DFT results

In the lab, Ga2S3 (Cc) shows a bulk modulus of 47 GPa (powder, high-pressure X-ray diffraction). With r2SCAN+rVV10, we obtain for gallium(III) sulfide [Cm] a K$_{0}$ of 29 GPa.
With r²SCAN, we obtain for YNi$_{4}$Ga [Cmmm] a K$_{0}$ of 155 GPa.